Simulation summary

With r2SCAN, we obtain for RhTaO4 (space group I4_1md) a crystal density of 8.58 g/cc and a crystal binding energy relative to isolated atoms of 6.31 eV per atom. With r2SCAN, we obtain for DyPaO4 (space group P4/mmm) an average volume per atom of 12.8 A^3/atom. With our DFT code (r²SCAN), we obtain for SnS grown at 340 °C (anion share 1) with Na at a doping level of 10^18.46 cm⁻³ (remark: in holes, at the solubility limit) a log10 of the doping limit in cm⁻³ of 20.19. Experimentally, Na2SnTeO6 (P21/c) has a volume of 11.35 Å³/atom (diffraction). With r²SCAN+rVV10, we obtain for Na2SnTeO6 (space group P6322) an average volume per atom of 13.2 A^3/atom. Calculations on SiC: 4H-SiC with 2 Al and 3 C added, and 2 Si removed, in charge state −1, structure 5e2050 with r2SCAN yield a net change in energy since the start of -0.46 eV. In the lab, NaBa4B3N6 (Im-3m) shows a density of 4.61 g/cm³ (cubic, calculated from X-ray cell). With r2SCAN, we obtain for NaBa4B3N6 (space group Im-3m) a crystal density of 4.62 g/cc, an energy relative to the most stable decomposition products of -39 meV atom⁻¹ and a crystal binding energy relative to isolated atoms of 5.22 eV per atom. With PBE, we obtain for BaCu2Ga (space group R-3m) an average volume per atom of 23.1 A^3/atom. With r²SCAN+rVV10, we obtain for Be3Ga7AlI16 (space group P1) a largest principal effective mass of holes of 12.98 m₀, a vertical energy spacing from the valence band edge to the next band below of 0.21 eV, a minimum interband spacing to the next-higher band over near-edge electron states of 0.04 eV, a smallest energy separation to the next band among states near the valence band maximum of 0.13 eV, a splitting between the spin-up and spin-down conduction band minima of 0.00 eV and a depth of the highest opposite-spin valence state below the valence band maximum of 0.00 eV. With band alignment in G0W0 (on r²SCAN's bands), we obtain for the 2H-CdI2(0001) surface a G0W0 ionization potential of 7.64 eV and an EA (G0W0, most stable surface) of 3.75 eV. With r²SCAN+U, with Gd³⁺ and U = 5 eV, we obtain for La2GdAcO6 (space group Pm) (U: 5, valence: 3) a position of the highest occupied 4f level (r2SCAN+U) of -5.0 eV and a position of the lowest unoccupied 4f level (r2SCAN+U) of 6.8 eV. Calculations on AgO (space group Fm-3m) with r2SCAN yield a magnetic moment per atom of 0.00 μB/atom. With r2SCAN, we obtain for NbRuB (space group Pmma) a crystal density of 9.33 g/cc, an energy relative to the most stable decomposition products of 9 meV atom⁻¹, a crystal binding energy relative to isolated atoms of 6.93 eV per atom and an electronic density of states at the Fermi level N(E_F) of 0.52 per eV per atom. With PBEsol, we obtain for BaScCu8 (space group R3m) (compare: mixture) a PBEsol equilibrium volume of 17.18 A^3/atom and an E_f (PBEsol) of 0.000 eV per atom. Calculations on SrSm4S5F5 (space group I4/mmm) with r2SCAN (remark: 4f levels left out) yield a calculated bandgap energy of 1.75 eV. With r²SCAN+rVV10, we obtain for Ga4SbAs3 (space group P2221) a formation energy from the elements of -0.36 eV per atom. When CeSF (P4/nmm) is measured, the band gap is 2.08 eV (optical absorption edge). Calculations on CeSF (space group P4/nmm) with HSE06 yield an electronic band gap at the HSE06 level of 2.02 eV. With VASP (PBE+U), we obtain for the Li–O center in Al5Ga14In17N36 (layer thickness 10 nm) a transition level referenced to the VBM of 0.7539 eV, a log₁₀ of the Shockley-Read-Hall (SRH) carrier lifetime of -8.29 s and a log₁₀ of the internal quantum efficiency at a current density of 10 A/cm² of -1.19 %. Measurements on RbCoO2 (orthorhombic, Pbca) find a density of 4.46 g/cm³ (powder, directly measured, not X-ray density). Calculations on RbCoO2 (space group I-42d) with r²SCAN+U yield a crystal density of 4.56 g/cc. Calculations on LaNi2P2 (space group I4/mmm) with PBE yield a formation energy from the elements of -1.01 eV per atom. Calculations on InSe: monolayer InSe with 2 O added and 1 Se removed, structure c6179b with our DFT code (PBEsol) yield a net change in energy since the start of -0.72 eV. Calculations on MoTe2 grown at 550 °C (anion share 0.7) with Nb at a doping level of 10^19.8 cm⁻³ with HSE06 with charged-cell correction yield an acceptor ionization energy E_A of 0.108 eV. With r²SCAN+rVV10, we obtain for RbSnBr3 (space group Pna2_1) an average volume per atom of 35.9 A^3/atom. Calculations on the Sc2PoO2(001) surface (space group I4/mmm) with r²SCAN+rVV10 yield a surface energy per unit area of 0.61 J m⁻². Calculations on nickelphosphide (FeNi2P) with r2SCAN yield a crystal density of 7.70 g/cc, an energy relative to the most stable decomposition products of -18 meV atom⁻¹, a crystal binding energy relative to isolated atoms of 4.75 eV per atom and an electronic density of states at the Fermi level N(E_F) of 0.43 per eV per atom. Calculations on CaPdF4 (space group I4/mcm) with HSE06 yield a calculated smallest valence-to-conduction band separation at the same k-point of 3.43 eV. With r2SCAN, we obtain for BaHfCo4P4 (space group P4/mmm) an average volume per atom of 15.1 A^3/atom. With G₀W₀@r²SCAN, we obtain for calcite-type GaBO3 (space group R-3c) (start: r²SCAN) a minimum direct band gap E_g (G0W0 on r2SCAN) of 7.27 eV and a G₀W₀/r²SCAN gap difference E_g(direct) − E_g(fundamental) of 0.00 eV. With PET-MAD, we obtain for the ThRhP(10-12) surface (space group P6_3/mmc) an adsorption energy of intact CH4 from a machine-learned potential, with geometries optimized by the same potential of -0.32 eV. Calculations on CaBeO2 (space group P3121) (compare: mixture) with RPBE yield a RPBE band gap of 5.14 eV. Calculations on BaTh3Ir2 (space group P6/mmm) with r²SCAN+rVV10 yield a magnetic moment per atom of 0.00 μB/atom. With HSE06 with PBE spin-orbit shift and PBE potential alignment, we obtain for the cation-first InAs/AlGa3Sb4 interface with AlGa3Sb4 under +0.25% strain (remark: positive if it keeps its carrier in the second material) a valence-band offset ΔE_v of 0.419 eV and a ΔE_CB of -1.02 eV. Calculations on phosphorus-doped CuAlS2 with a dopant concentration of 10^18.5 cm⁻³, grown at 600 °C with anion and copper shares of 0.7 and 0.6 respectively with our DFT code (r²SCAN) yield a log10 of the solid solubility limit in atoms/cm³ of 12.58 and a dopant supersaturation of 1.03 eV.